MoNiCu (space group I4mm) | r²SCAN | volume: 12.5 Å³ per atom
ordered K<sub>0.5</sub>Rb<sub>0.5</sub>HF<sub>2</sub> (space group I422), under 8 GPa pressure | GGA-PBEsol (remark: without LO-TO splitting) | highest zone-center phonon frequency: 1799 cm⁻¹
PtSbTe (space group Pmn2<sub>1</sub>) | GGA-PBEsol | lowest optical phonon at the zone centre (negative if imaginary): 59.76 cm⁻¹
LuGaSe<sub>2</sub> (space group Pm) | HSE06 | calculated smallest direct gap: 0.756 eV | hole mass (harmonic mean over directions): 0.106 m_e
indium antimonide (space group Cmcm), biaxial ε<sub>∥</sub> = +3.6%, (010) plane | HSE06 | calculated band gap: 0.00 eV [observed: unstrained InSb (sphalerite, F-43m): band gap = 0.18 eV (at Γ)]
Fe<sub>6</sub>AlGe (space group P4/mmm) | r²SCAN | density of states within about 0.2 eV of the Fermi level: 0.441 states/eV per atom | spin polarisation near the Fermi level: 12.00 % | largest spin moment on one atom: 2.642 μB
Ca<sub>6</sub>PdSb<sub>2</sub>Au<sub>3</sub> (space group Immm) | r2SCAN+D3(BJ) | formation energy: -0.94 eV per atom
ordered MgBr<sub>0.5</sub>I<sub>1.5</sub> (space group Pm) | LDA (remark: without LO-TO splitting) | highest zone-center phonon frequency: 278 cm⁻¹
TaSi4C5 (space group Cm) | HISS+SOC | calculated band gap: 0.00 eV
Ga<sub>2</sub>AlSbAs<sub>2</sub> (space group Cm) | GGA-PBEsol | transverse speed of sound in a polycrystal: 2.753 km/s | elastic Debye temperature: 312.7 K | hole mass (harmonic mean over directions): 0.097 m_e
potassium dichloroiodate (space group C2/c) | r²SCAN | formation energy: -1.30 eV per atom
Sr<sub>2</sub>Sb<sub>2</sub>O<sub>2</sub>S<sub>3</sub> (space group C2/m) | DD-RSH-CAM | calculated band gap: 1.75 eV [observed: Sr2Sb2O2S3 (P21/c): band gap = 2.44 eV (powder, diffuse reflectance)]